Simulation summary

According to DFT-HSE06, Y4Ir2AgAuC2 in I4/mmm has a volume of 19.3 Å³/atom.

According to SCAN, Au3NbSe4 in P-43m has a volume of 26.5 Å³/atom.

At the PET-OMAD-S (machine-learned potential) level, SnHfSi2O8 in C2/m shows a volume of 10.0 Å³/atom.

According to DFT-HSE06, RhAgCu2 in Pmm2 has a volume of 13.9 Å³/atom.

At the r2SCAN+rVV10 level, SrPbCl2I2 in P-1 shows a volume of 35.5 Å³/atom.

At the rigid-ion Morse (force field) level, rock-salt SrO in Fm-3m (-2.4% biaxial strain in the (110) plane) shows a volume of 16.5 Å³/atom. Experimentally, unstrained SrO (Fm-3m) has a volume of 17.18 Å³/atom (diffraction).

According to DFT-r2SCAN, MgAg2Sn in P4/mmm has a volume of 19.4 Å³/atom.

At the DFT-r2SCAN level, Hg3ZnTe4 in Pm (-3.6% uniaxial strain along [100]) shows a volume of 33.1 Å³/atom.